| Formula | Symmetry | Case | Theory | Remark | Result | lab value |
|---|---|---|---|---|---|---|
| monoclinic C2H6Cd | P2_1/c, no. 14 | at 1 GPa | r2SCAN+D3(BJ)-ATM | doubtful | conduction-band effective mass 0.77 m₀ | - |
| K2Ag2TiSe4 | C222 | - | LDA | doubtful: it includes the strain energy of another functional's geometry | ΔEf -0.87 eV/atom | - |
| tetragonal CaLaCo4Ge4 | P4/mmm, no. 123 | - | PET-OMat-S (machine-learned potential) | - | lowest zone-centre optic mode frequency (negative when imaginary) 82.99 cm⁻¹ | - |
| orthorhombic NbCu2CoAl2 | Pmma, no. 51 | - | HSE06 | - | mean atomic volume 13.1 Å³ per atom | - |
| monoclinic Pd5P | C2/m, no. 12 | on the lattice of Pd5As | mBEEF | - | average DOS within approximately ±0.4 eV of the Fermi level 0.615 states/eV per atom | - |
| trigonal Mg2Y3Al | P-3m1, no. 164 | - | vdW-DF-cx | - | computed bandgap energy 0.00 eV | - |
| trigonal CdAl2GeO6 | P-3m1, no. 164 | - | HSE06+D3(BJ) | - | computed bandgap energy 0.41 eV | - |
| tetragonal BaAg2As2 | I4/mmm, no. 139 | -0.8% uniaxial strain along [001] | PBEsol | - | average DOS within approximately ±0.2 eV of the Fermi level 0.401 states/eV per atom; energy relative to the unstrained structure 0.216 meV/atom; axial stress under uniaxial loading (tensile positive) -0.341 GPa | - |
| triclinic InGa3Al2As2Sb4 | P1, no. 1 | P1 order with 43% unlike pairs | r2SCAN | - | computed bandgap energy 0.56 eV | - |
| cubic Mn4N | Pm-3m, no. 221 | +1.6% uniaxial strain along [111] | r2SCAN | - | average DOS within approximately ±0.2 eV of the Fermi level 0.835 states/eV per atom; spin polarization P close to the Fermi level -65.47 %; largest local magnetic moment (spin contribution) 3.975 μB | unstrained Mn4N (Pm-3m): ordered moment 4 μB (for Mn, corner site, approximate) |
| PdCu6Ge | P-6m2 | - | PBEsol | - | average DOS within approximately ±0.2 eV of the Fermi level 0.294 states/eV per atom | - |
| monoclinic C16H11BrO | P2_1/c, no. 14 | at 2 GPa | PBEsol+D3(BJ) | - | computed Eg^dir 1.880 eV | - |
| orthorhombic ScTi2NbO7 | Cmcm, no. 63 | - | r2SCAN | - | ρ 5.042 g cm⁻³; ⟨dNN⟩ 2.023 Å; lattice parameter a 9.887 Å; unit-cell parameter b 7.150 Å; cell length c 6.440 Å; ⟨dNN⟩ (Ti site, 7-fold coordination) 2.061 Å | - |
| γ-Bi2Sn2O7 | - | - | MACE-MPA-0 (machine-learned potential) | - | mean atomic volume 14.0 Å³ per atom | - |
| rhombohedral ScGeSbSe4 | R3m, no. 160 | - | vdW-DF-C09 | - | mean atomic volume 24.9 Å³ per atom | - |
| YVO3 | Pm-3m | - | r2SCAN | doubtful | mean atomic volume 11.2 Å³ per atom | YVO3 (Pnma): volume 11.14 Å³/atom (diffraction) |
| Pt4Ni3 | R3 | spins alternating (0001) planes | r2SCAN | - | average DOS within approximately ±0.4 eV of the Fermi level 1.239 states/eV per atom; largest local magnetic moment (spin contribution) 0.875 μB; energy with respect to the ferromagnetically initialized state 88.28 meV per Ni atom | - |
| PtNi5Si6 | Pmm2 | - | r2SCAN | - | average DOS within approximately ±0.4 eV of the Fermi level 0.263 states/eV per atom | - |
| tellurite (TeO2) | - | -0.8% uniaxial strain along [001] | rev-vdW-DF2 | - | conduction-band effective mass 0.49 m₀ | - |
| Ca2YS3 | P-3m1 | - | WC | - | computed bandgap energy 0.00 eV | - |
| trigonal LiScSe2 | P3m1, no. 156 | - | PBEsol | - | ρ 3.982 g cm⁻³; ⟨dNN⟩ 2.549 Å; lattice parameter a 3.855 Å; cell length c 6.800 Å; ⟨dNN⟩ (Li site, 4-fold coordination) 2.542 Å | - |
| tetragonal Hf3VRh4 | I4/mmm, no. 139 | - | r2SCAN | doubtful | mean atomic volume 16.5 Å³ per atom | - |
| trigonal CsLiAgF6 | P-31c, no. 163 | - | r2SCAN | - | computed bandgap energy 0.00 eV | - |
| Zr4TaC4 | I4/m | - | r2SCAN | - | computed bandgap energy 0.00 eV | - |
| trigonal InAl5As4Bi2 | P3m1, no. 156 | on the lattice of InAl5As4Sb2 | PET-OMAD-S (machine-learned potential) | - | modulus of rigidity (Hill average) 21.87 GPa; Hill Young's modulus EH 58.62 GPa; C11 86.61 GPa; C12 48.02 GPa; C13 41.67 GPa; C33 116.4 GPa | - |
| LaMnAl4 | Pmma | - | PET-OMat-S (machine-learned potential) | - | modulus of rigidity (Hill average) 49.15 GPa; Hill Young's modulus EH 121.2 GPa; polycrystalline Poisson's ratio ν (Hill average) 0.233; polycrystalline longitudinal sound velocity 5.653 km s⁻¹; transverse wave speed cT in a polycrystalline solid 3.334 km s⁻¹; Debye temperature ΘD from the average sound velocity 413.0 K | - |
| monoclinic Mn3FePd4 | P2/m, no. 10 | - | PBEsol | - | net spin moment 2.02 μB per atom | - |
| delta-K3AlF6 | - | -2% biaxial strain in the (001) plane | HSE06 | - | mean atomic volume 15.5 Å³ per atom | - |
| tetragonal SnTe3 | P4/mmm, no. 123 | - | MACE-MPA-0 (machine-learned potential) | - | mean atomic volume 32.7 Å³ per atom | - |
| trigonal LaErLi2Si2 | P-3m1, no. 164 | on the lattice of LaErCu2Si2 | HSE06 | - | net spin moment 0.51 μB per atom | - |
| Cu3TeF8 | C222 | on the lattice of Ag3TeF8 | LDA | doubtful: it relaxed to a cell whose proportions differ from the given one's by over 8% | net spin moment 0.07 μB per atom | - |
| hexagonal PdPtNi6 | P-6m2, no. 187 | spins alternating (0001) planes | PBEsol+SOC | - | computed bandgap energy 0.00 eV | - |